Calculated properties

1. trigonal Hf$_2$NbC$_3$(10$\bar{1}$0) surface (P$\bar{3}$m1), 8.4 Å film: DFT (r2SCAN) mean distance to the nearest neighbour 2.145 Å, distance between the film's outermost nuclei 7.097 Å, shortest distance between two atoms 2.043 Å
2. cubic Sc$_2$Zr$_6$SO (Fm$\bar{3}$m): MACE-MPA-0 (machine-learned potential) transverse speed of sound in a polycrystal 2.913 km/s, elastic Debye temperature 351.7 K
3. La2Ni2O5 (P42/m): hybrid DFT (HSE06) lattice constant a 6.614 Å, lattice constant c 5.375 Å, density 6.713 g/cm³, mean distance to the nearest neighbour 2.047 Å, mean distance from La to its 8 nearest neighbours 2.530 Å
4. orthorhombic ordered InSe$_{0.75}$S$_{0.25}$ (Pmm2), neutral Li at an interstitial site, 32-atom cell: r²SCAN+D3(BJ) calculated widest gap near the Fermi level 0.912 eV, calculated gap between filled and empty levels 0.000 eV
5. CuSiF6 (P-1), O substituting for F (site 1 of 3), 16.7% O: hybrid DFT (HSE06) calculated widest gap near the Fermi level 3.535 eV, calculated gap between filled and empty levels 3.535 eV, net spin moment of the cell 2 μB, largest spin moment on one atom 0.857 μB
6. tetragonal Pt$_4$Pd$_3$Al (I4/mmm), neutral Pd vacancy (next to 4 Al and 8 Pt), 32-atom cell, from the pure elements: SG4 (remark: doubtful: it includes the strain energy of another functional's geometry) defect formation energy 1.61 eV
7. 8H-zinc(II) sulfide: DFT (r2SCAN) lattice constant a 3.811 Å, lattice constant c 24.91 Å [experiment: a = 3.82, c = 24.96 Å (8H)]
8. orthorhombic NbW$_3$S$_6$Se$_2$ (Imm2), substitutional Sb on the Se site, 1 in 4: HSE06+D3(BJ) density of states within about 0.4 eV of the Fermi level 0.284 states/eV per atom
9. Na2LiPSe4 (I-4), (100) surface, 7.1 Å film: PBEsol+D3(BJ) (remark: doubtful: it includes the strain energy of another functional's geometry) surface energy 0.41 J/m²
10. orthorhombic Ag$_2$In(001) surface (Cmcm), 4.8 Å film: r²SCAN+SOC work function 4.34 eV
11. hexagonal Ti$_4$AuSbN$_2$ (P$\bar{6}$m2), substitutional Pb on the Sb site, 1 in 4: hybrid DFT (HSE06) density of states within about 0.4 eV of the Fermi level 0.534 states/eV per atom
12. tetragonal Cd$_4$AsSe$_2$I (I$\bar{4}$2m): DFT (r2SCAN) mean electron mass 0.09 electron masses
13. tetragonal TiRhPdGa (I$\bar{4}$m2), neutral Ga vacancy, 32-atom cell: DFT (PBEsol) (remark: doubtful: the average over energy may be far from the value at the Fermi level itself, and can even change the other way) density of states within about 0.4 eV of the Fermi level 0.468 states/eV per atom
14. tetragonal Pd$_2$Au$_2$Bi(100) surface (P4/mbm), 3.6 Å film: DFT (r2SCAN) mean distance to the nearest neighbour 2.755 Å, distance between the film's outermost nuclei 2.184 Å, shortest distance between two atoms 2.693 Å
15. rhombohedral MoCr$_7$ (R$\bar{3}$m), substitutional vanadium on the Cr site (site 3 of 3), 1 in 28: DFT (r2SCAN) density of states within about 0.4 eV of the Fermi level 0.672 states/eV per atom
16. monoclinic yttrium niobate(010) surface (P2/c), 5.4 Å film: DFT (PBEsol) surface energy 1.43 J/m²
17. Sb$_6$S$_4$Te$_5$, isolated sheet: DFT (r2SCAN) (remark: doubtful) ionization potential 5.31 eV
18. Mg6Pd5Sn (Immm), (010) surface, 10.0 Å film: HISS density of states within about 0.2 eV of the Fermi level 0.291 states/eV per atom
19. tetragonal LiLa$_2$AuO$_2$Te$_2$ (P$\bar{4}$m2), neutral La on the Au site, 32-atom cell: DD-r²SCANH (remark: doubtful) calculated widest gap near the Fermi level 1.040 eV
20. rhombohedral Pd$_3$Au$_2$In$_2$ (R$\bar{3}$m), neutral Pd vacancy (14-fold site), 28-atom cell, from the pure elements: PET-OMat-S (machine-learned potential) defect formation energy 1.00 eV
21. ZrAu$_2$Al$_2$, slab model of the (100) surface, about 8 Å thick, with In for the outermost Al: hybrid DFT (HSE06) (remark: doubtful: the cells may differ in a second way, such as a distortion that only some of them made, so their differences needn't come from the stated change) work function 4.22 eV
22. β-magnesium molybdate, substitutional Sn on the Mo site (site 2 of 2), 1 in 4: LDA+U net spin moment of the cell 2 μB, largest spin moment on one atom 0.624 μB
23. cubic plutonium monoantimonide (Fm$\bar{3}$m): MACE-MPA-0 (machine-learned potential) volume 31.0 Å³ per atom [experiment: volume = 30.39 Å³/atom (diffraction)]
24. FeIr2Rh (I-4m2), (100) surface, 3.8 Å film: BEEF-vdW (remark: doubtful: it includes the strain energy of another functional's geometry) surface energy 2.51 J/m²
25. tetragonal UIr$_2$Ge$_2$ (P4/nmm): DFT-LDA (remark: not the ground state) density of states within about 0.2 eV of the Fermi level 1.810 states/eV per atom, spin polarisation near the Fermi level 68.60 %, largest spin moment on one atom 1.180 μB
26. orthorhombic ordered Si$_{0.5}$Ge$_{0.125}$Sn$_{0.375}$ (Cmm2): HSE03 density of states within about 0.4 eV of the Fermi level 0.029 states/eV per atom
27. tetragonal BaGeP$_2$ (I$\bar{4}$2d): OFR2 mean electron mass 0.37 electron masses
28. orthorhombic Fe$_6$Co$_2$Pt (Immm): hybrid DFT (HSE06) density of states within about 0.4 eV of the Fermi level 0.327 states/eV per atom, spin polarisation near the Fermi level -27.58 %, largest spin moment on one atom 3.204 μB
29. cubic MnCo$_2$Al (Fm$\bar{3}$m): PBEsol+SOC calculated band gap 0.00 eV
30. cubic HfNiGe(110) surface (F$\bar{4}$3m), 6.1 Å film: r²SCAN+rVV10 surface energy 2.62 J/m²
31. tetragonal GaMoO$_4$F(001) surface (P4/nmm), 8.0 Å film: HSEsol calculated band gap 4.51 eV
32. Mg2PdAl (P63/mmc), (0001) surface, 4.3 Å film: DFT (r2SCAN) surface energy 0.87 J/m²